Calculated properties

BaAg2Ga in R-3m by r²SCAN => cell volume per atom 27 Å^3/atom
B2 RhAl in Pm-3m by r2SCAN+rVV10 => cell volume per atom 13 Å^3/atom
ZrHfCSe in No. 187 by GGA-PBEsol => cell volume per atom 16 Å^3/atom
Ba3Sr3Sn2O2 in R-3m, 2 + 2 superlattice by GGA-PBEsol => cell volume per atom 29 Å^3/atom
GeAsSe in No. 12 by rev-vdW-DF2 => cell volume per atom 25 Å^3/atom [measured: GeAsSe (Pnna): volume = 24.94 Å³/atom (diffraction)]
cubic Laves phase Cr2Ta by GGA-PBEsol => cell volume per atom 13 Å^3/atom [measured: Cr2Ta (P63/mmc): volume = 14.11 Å³/atom (diffraction)]
SnSiO4 in I-4m2 by HSE06 => cell volume per atom 11 Å^3/atom
CdZnFr2As2 in No. 187, 1:1 superlattice by r2SCAN+SOC => cell volume per atom 34 Å^3/atom
L12 Ni3Ge by GGA-PBEsol => cell volume per atom 11 Å^3/atom
SnPb3Se4 in No. 12 by HSE06 => cell volume per atom 29 Å^3/atom
RbScSeS in Pm, 3 + 3 superlattice by HSE06 => cell volume per atom 26 Å^3/atom
ordered YSi0.5Ge0.5 in No. 38, 3:3 superlattice by r²SCAN => cell volume per atom 22 Å^3/atom
BiCs2SbTe4 in No. 6, 2:2 superlattice by rMS-RPBEl => cell volume per atom 42 Å^3/atom
MgCdTe2 in P-3m1, 1 + 1 superlattice by HSE06 => cell volume per atom 27 Å^3/atom
Ba2MoWO8 in P2/c, 2 + 2 superlattice by GGA-PBEsol => cell volume per atom 16 Å^3/atom
BiInMnZr3Hf3 in No. 174, 1:1 superlattice by MACE-MPA-0 (machine-learned potential) (remark: doubtful: it relaxed to a cell whose proportions differ from the given one's by over 8%) => cell volume per atom 22 Å^3/atom
Na4SiGeO6 in No. 8, 1:1 superlattice by LDA => cell volume per atom 13 Å^3/atom
Si2Ge2N4SO in No. 8, 1:1 superlattice by SevenNet-l3i5 (machine-learned potential) => cell volume per atom 14 Å^3/atom
LaCaTeSe in No. 123, 1:1 superlattice by GGA-PBEsol => cell volume per atom 30 Å^3/atom
ZnMgC in No. 216, 1:1 superlattice by GGA-PBEsol => cell volume per atom 12 Å^3/atom
MoVGe4 in No. 67, 2:2 superlattice by LDA => cell volume per atom 14 Å^3/atom
Pt4Ti in No. 166 by SevenNet-0 (machine-learned potential) => cell volume per atom 15 Å^3/atom
wurtzite gallium phosphide by HSE03 => cell volume per atom 20 Å^3/atom [measured: GaP (F-43m): volume = 20.24 Å³/atom (diffraction)]
Hf4InGaC2 in P-3m1, 3 + 3 superlattice by GGA-PBEsol => cell volume per atom 17 Å^3/atom
ordered Sn0.5Ge0.5O2 in No. 65 by GGA-PBEsol => cell volume per atom 11 Å^3/atom
HfZrNi2Si2Ge2 in Pmm2, 1 + 1 superlattice by r²SCAN => cell volume per atom 15 Å^3/atom
AuCa2N in No. 63 by GGA-PBEsol => cell volume per atom 19 Å^3/atom [measured: volume = 19.89 Å³/atom (diffraction)]
LaFeO3 (lanthanum ferrite) in No. 221 by GGA-PBEsol => cell volume per atom 11 Å^3/atom [measured: LaFeO3 (Pnma): volume = 12.11 Å³/atom (diffraction)]
cubic scandium nitride by PET-OMat-S (machine-learned potential) => cell volume per atom 12 Å^3/atom [measured: volume = 10.94 Å³/atom (diffraction)]
ZnAg2BaSi in No. 44 by PET-OMat-S (machine-learned potential) => cell volume per atom 23 Å^3/atom
Ir2FeMo in No. 123 by GGA-PBEsol => cell volume per atom 13 Å^3/atom
SnPt4Sr2GeSi2 in No. 11, 2:2 superlattice by GGA-PBEsol => cell volume per atom 19 Å^3/atom